First-principles data

Ca3LaTa4C2N6 [No. 166]; r²SCAN; K_0 209 GPa
MnFe3Ga [No. 11], (012) facet; r²SCAN; E_surf 2.09 J m-2
ZnGa2GeN4 [I-42m]; DD-r2SCANH with spin-orbit coupling; calculated bandgap 3.38 eV; vs experimental value: ZnGa2GeN4 (alloy, P63mc): band gap = 3.02 eV
Na2SnBrCl3 [No. 44]; r²SCAN; magnetic moment per atom 0.00 μB/atom